Crystal; Space group; System; Method; Volume [Å³ per atom]; lab value
RhCuGa2; Cmme; -; r2SCAN meta-GGA; 13; -
TbTaC2; R-3m; -; r2SCAN meta-GGA; 13; -
Nd8HgS9F8; I4/mmm; -; r2SCAN meta-GGA; 18; -
Zn2GeSe4; I-4; -; r²SCAN+rVV10; 23; -
AlOBr; Pmmn; -; r²SCAN+D4; 17; -
Ni3B; Pnma; -; r2SCAN meta-GGA; 9; volume = 9.48 Å³/atom (293 K, diffraction)
ThNCl; R-3m; -; r²SCAN+rVV10; 22; -
ZrPt2Zn; Fm-3m; -; r2SCAN meta-GGA; 17; -
CrCo3; Pm-3m; no spin; DFT (PBE); 11; -
HoIrGa; Pnma; -; r2SCAN meta-GGA; 19; -
AcPdSi3; I4mm; -; r2SCAN meta-GGA; 19; -
CsThRu4As4; P4/mmm; -; DFT (PBE); 22; -
Ba2Ca2SnSbF; Cmcm; -; r2SCAN meta-GGA; 32; -
KCoO2; R-3m; -; r²SCAN+rVV10; 11; KCoO2 (P4/nmm): volume = 14.36 Å³/atom (diffraction)
Mg2Ni6B; Fm-3m; -; r2SCAN meta-GGA; 11; -
CaRuF6; R-3; -; r2SCAN meta-GGA; 15; -